Calculated properties

Experiment gives PrCo2P2 (I4/mmm) an ordered moment of 3.08 μB (for Pr, 1.6 K, neutron powder diffraction). Calculations on PrCo2P2 (I4/mmm) with DFT (r2SCAN) (remark: 4f moments left out) yield a largest atom-resolved magnetic moment of 0.84 μ_B, a net magnetization of 0.26 T, a magnitude of the spin polarisation of the Fermi-level density of states of 10 % and a lowest energy among non-FM spin configurations, referenced to FM of 6 meV per magnetic atom.
Calculations on CuMg<sub>2</sub>O<sub>2</sub>F (No. 166) with DFT (r2SCAN) yield a formation energy of -2.4 eV/atom.